We ran r²SCAN+U on Li3FeAl2O6 [C2/m, No. 12] and found that its largest site-resolved magnetic moment is 3.99 μ_B, its saturation magnetisation μ_0M_s is 0.00 T and its E(lowest non-FM order) − E(FM) is -1 meV per magnetic atom.
We ran r²SCAN+D4 on BiGeSe2I [P63mc] and found that its exfoliation energy (E_exf) is 12.8 meV Å⁻².
When the (112) surface of MoZn4In7Sn4Sb16 [P-4] is calculated with r²SCAN+rVV10, the E_surf is 0.62 J/m².
We ran r²SCAN+rVV10, against HSE06's band edges on Zn on Ga's site in GaCH3Te [P312] and found that its acceptor level position above Ev is 0.42 eV, its depth of the deepest CTL from the closest band edge is 0.42 eV, its acceptor PL peak energy is 1.54 eV and its classical carrier capture barrier ΔEb is 2.92 eV.
When CsLi2Zn10Al3 [P-62m, No. 189] (compare: mixture) is calculated with BEEF-vdW (remark: relaxed again to a volume 9% larger than its try's), the DFT formation energy E_form (BEEF-vdW) is -0.067 eV per atom, the formation energy uncertainty from the BEEF-vdW ensemble is 0.044 eV per atom, the spread of ΔE = E − E(competing-phase mixture) is 27 meV atom⁻¹ and the ensemble probability of stability against decomposition into its competing phases is 43 %.
Measurements on RhBi2 (P21/c) find a volume of 24.14 Å³/atom (diffraction). We ran r²SCAN+rVV10 on RhBi2 [I4/mmm, No. 139] and found that its mean atomic volume is 24.1 Å³/atom.
We ran DFT-HSE06 on Ac2MgTiO6 [R-3, No. 148] and found that its calculated E_gap is 4.91 eV.
When a P_S center in K2S3O6 (dipotassium trithionate) [Pnma, No. 62] is calculated with the study of a defect (r²SCAN, along one configuration coordinate), the total Huang-Rhys (HR) factor of the defect centre is 19.5 and the acceptor emission bandwidth at RT is 0.75 eV.
We ran DFT-r2SCAN on MgCoCrO4 [P4122, No. 91] and found that its shear modulus is 77 GPa and its Young's modulus E is 205 GPa.
We ran DFT-r2SCAN on IrGeAs [Pmn21, No. 31] and found that its E_f is -0.41 eV per atom.
We ran DFT-r2SCAN on MgGaIO6 [P321, No. 150] and found that its shear modulus is 82 GPa and its Young's modulus E is 208 GPa.
When Mg3Cu2 [P42/mnm, No. 136] is calculated with DFT-r2SCAN, the B0 is 67 GPa.